Compound & Space group & Case & experimental value & Theory & Remark & Calculated band gap [eV] \\
\hline
Sr2MnWO6 & P21/c & +2.4% biaxial strain in the (100) plane, other dimensions held & - & DFT-HSE06 & not the ground state & 2.92 \\
HgKRbSb & P$\bar{3}$m1 & - & - & DFT (LDA) & - & 0.00 \\
Cd$_2$InSn & P2$_1$/m & - & - & DFT-HSE06 & - & 0.00 \\
Ta2Ir5RuGe4 & I4/mmm & - & - & DFT-r2SCAN & - & 0.00 \\
CrCuS$_3$Sr & P2$_1$/m & udud magnetic order & - & DFT-HSE06 & - & 1.68 \\
La$_6$O$_2$Sn$_3$ & I4/mmm & +1.6% (001) biaxial strain & - & DFT-PBEsol & - & 0.00 \\
Ga4Al3SbAs6 & R3m & - & - & SG4 & - & 0.00 \\
BaSrPb2Zn2N4 & Amm2 & - & - & DFT-PBEsol & - & 0.29 \\
Al$_5$InRb$_4$ & Imm2 & -1% (001) biaxial strain & - & DFT-r2SCAN & doubtful: the gap is so narrow that the bands may be crossed or inverted & 0.08 \\
URh2Si2 & I4/mmm & +3.6% biaxial strain in the (110) plane & - & HSEsol & - & 0.00 \\
Cu6Sn5 & C2/c & - & band gap 0 eV (metallic, no gap) & DFT-HSE06 & - & 0.00 \\
Cu2BiScSe4 & I-42m & - & - & PBE0 & - & 2.18 \\
Mg$_2$PbSn$_2$Te$_5$ & I4mm & ε_[110] = +3%, uniaxial & - & DFT-PBEsol & - & 0.38 \\
Ni$_6$SnSr$_2$ & C2/m & ε_[100] = +1%, uniaxial & - & DFT-HSE06 & - & 0.00 \\
Ti2V2CN3 & Cmmm & +1.2% uniaxial strain along [001] & - & TM & - & 0.00 \\
Pd$_3$Sb$_4$Sr$_2$ & P$\bar{4}$m2 & - & - & DFT-PBEsol & - & 0.00 \\
Al2SSeTe & Cm & on the lattice of Ga2SSeTe & - & DD-RSH-CAM & - & 2.47 \\
LaPb$_2$PtSi & I4mm & ε_[110] = +2.4%, uniaxial & - & DFT-HSE06 & - & 0.00 \\
Co$_2$ErZr & Fm$\bar{3}$m & +3% (110) biaxial strain & - & PBEsol+DMFT & 4f levels left out & 0.00 \\
Pt3Al & Pm-3m & -1.6% biaxial strain in the (110) plane & - & DFT-HSE06 & - & 0.00 \\
Se$_2$SnZn & P3m1 & - & - & DFT-HSE06 & - & 1.01 \\
BaMgNi$_5$P$_2$ & P4/mmm & ε_[110] = +0.5%, uniaxial & - & DFT (LDA) & - & 0.00 \\
FMg$_6$NSiSn & F$\bar{4}$3m & ε_[111] = -2.4%, uniaxial & - & DFT-HSE06 & - & 0.00 \\
Hg$_3$STe$_3$Zn & R3m & - & - & r2SCANh & - & 0.00 \\
AgGd$_2$Zn & P4/mmm & +1% (001) biaxial strain & - & DFT-PBEsol & - & 0.00 \\
Ir8Ni & I4/mmm & +2% biaxial strain in the (110) plane & - & OFR2 & - & 0.00 \\
PrPd2In & Fm-3m & on the lattice of PrAg2In & - & DFT-PBEsol & - & 0.00 \\
HfTi3Pb2 & P-3m1 & on the lattice of HfTi3Sn2 & - & MS-B86bl & - & 0.00 \\
SrNiPdSn & P-6m2 & - & - & DFT-HSE06 & - & 0.00 \\
RuSiZr & P$\bar{6}$2m & - & band gap 0 eV (Fe2P type, a metal, no gap) & WC & - & 0.00 \\
CdMg$_2$O$_4$Zn & P3m1 & -1.2% (0001) biaxial strain & - & DFT-HSE06 & - & 2.21 \\
CoF$_6$NaRh & P312 & - & - & DFT-r2SCAN & - & 1.70 \\